How well do first-principles methods describe KNa2FeO3 (Pnma)?

### Volume
| source | value | notes |
|---|---|---|
| measured | 14.69 Å³/atom | diffraction |
| r²SCAN+U | 14.7 Å³/atom | calculated |
| r2SCAN | 14.59 Å³/atom | calculated |